Task: estimate the HSE06 hybrid DFT result for the (100) surface of K2CdSnS4 (I-4) (7.2 Å film).
Answer: mean NN distance 2.596 Å, film thickness (nucleus to nucleus) 5.991 Å and separation of the closest pair of atoms 2.315 Å

Task: estimate the r2SCAN+rVV10 result for ordered W₀.₆Mo₀.₄Ge₀.₂Si₁.₈ (Fmm2).
Answer: N(E) within ~0.4 eV of EF 0.104 states/eV per atom

Task: estimate the r2SCAN meta-GGA result for TiMo₃W₂PtAl (Pm).
Answer: N(E) within ~0.4 eV of EF 0.876 states/eV per atom, modulus of rigidity (Hill average) 107.0 GPa, Hill-averaged Young's modulus 280.6 GPa, formation energy referenced to the Pmm2 phases of TiMo₅PtAl and TiW₅PtAl 6.097 meV atom⁻¹, Hill-averaged Poisson ratio 0.311 and polycrystalline longitudinal sound velocity 5.604 km s⁻¹

Q: What does r2SCAN meta-GGA give for Ta₄ScV₇ (Cmm2) (close pair)?
A: The closest separation of the Sc atom pair is 2.635 Å.

Task: estimate the r2SCAN+SOC result for a Sr_{Mg}⁰ center in Sr₆Mg₂N (Fm3̄m) (36-atom cell, from the pure elements).
Answer: ΔEf 0.78 eV

Task: estimate the GGA-PBEsol result for a N_{O} center (next to 2 Al and 1 Pt) in PtAlO₄ (I4₁md) (1 in 16).
Answer: ΔE_sub 3.89 eV

Task: estimate the HSE06 hybrid DFT result for the (110) surface of Mn2Au3Al (P4mm) (9.5 Å film).
Answer: magnetic moment per atom 1.51 μ_B/atom

Q: What does HSE12s give for the (001) face of silver orthosilicate (Ag₄SiO₄) (P4₂/n) (7.0 Å film)?
A: The ionization potential (IP) is 7.13 eV.

Q: What does r2SCAN meta-GGA give for Y₃Zr₃TaN₈ (R3̄m)?
A: The N(E) within ~0.4 eV of EF is 0.157 states/eV per atom.

Q: What does rVV10 give for PdZrMoSe₆ (Cm)?
A: The N(E) within ~0.2 eV of EF is 0.286 states/eV per atom.

Q: What does GGA-PBEsol give for a V_{Pd}⁰ center (site 5 of 5) in MgMnPd₁₄ (P4/mmm) (32-atom cell) (remark: doubtful)?
A: The M_tot per cell is 10.41 μB.

Task: estimate the rMS-RPBEl result for ordered ScAs₀.₅Sb₀.₅ (P4/mmm).
Answer: N(E) within ~0.2 eV of EF 0.125 states/eV per atom

Q: What does DFT-LDA give for TaCoSi (Pnma)?
A: The N(E) within ~0.4 eV of EF is 0.468 states/eV per atom.

Task: estimate the GGA-PBEsol result for a K_{Cs} center (18-fold site) in Cs₂PdBi₂ (C2/c) (1 in 12).
Answer: ΔE_sub 0.27 eV

Task: estimate the HSE06 hybrid DFT result for an Oᵢ⁰ center in Sr₃Al₂SnO₉ (P3̄m1) (45-atom cell, from the pure elements) (remark: doubtful: it includes the strain energy of another functional's geometry).
Answer: ΔEf 1.59 eV

Task: estimate the GGA-PBEsol result for an Au_{Pt} center in Pt₂Ni₃Cu₅ (P6̄m2) (25% Au).
Answer: lattice parameter a 2.600 Å, c 20.78 Å, average distance from the dopant site to its 12 nearest neighbors 2.676 Å and change in average atomic volume 0.900 %

In the lab, WSSe (P3m1) shows an optical gap of 1.84 eV (film, 1 layer, photoluminescence band centre).
Task: estimate the r2SCAN+D3(BJ) result for a Seᵢ⁰ center in WSSe (Pmma) (24-atom cell) (remark: doubtful: the cells may differ in a second way, such as a distortion that only some of them made, so their differences needn't come from the stated change).
Answer: calculated widest band gap in the vicinity of the Fermi level 0.845 eV and calculated gap between the highest occupied and lowest unoccupied levels 0.845 eV

Q: What does r2SCAN+D3(BJ) give for the (001) surface of Ti3Nb2 (I4/mmm) (7.3 Å film)?
A: The N(E) within ~0.2 eV of EF is 1.993 states/eV per atom.

Q: What does GGA-PBEsol give for the (010) face of GaAlSSe₂ (Cc) (5.7 Å film)?
A: The ionization potential (IP) is 5.91 eV.

Task: estimate the MS-B86bl result for a Sn_{Al} center (site 2 of 2) in D022 niobium trialuminide (1 in 27).
Answer: N(E) within ~0.4 eV of EF 0.169 states/eV per atom

Task: estimate the DFT-LDA result for a neutral H interstitial in Y2GeCl2 (R-3m) (35-atom cell, from the pure elements) (remark: doubtful: it includes the strain energy of another functional's geometry).
Answer: ΔEf -0.07 eV

Task: estimate the HSE06 hybrid DFT result for Mg substituting for Ni in NiSi (Pmmn) (1 in 16) (remark: doubtful: it includes the strain energy of another functional's geometry).
Answer: ΔE_sub 2.95 eV

Q: What does r2SCAN meta-GGA give for the (110) face of Hf₂RuRh (Fm3̄m) (6.8 Å film)?
A: The surface formation energy is 1.97 J m-2.

Q: What does HSE06 hybrid DFT give for the (112̄0) face of Pb₂SnSTe₂ (P3m1) (8.8 Å film)?
A: The mean NN distance is 2.849 Å, the film thickness (nucleus to nucleus) is 6.943 Å and the separation of the closest pair of atoms is 2.622 Å.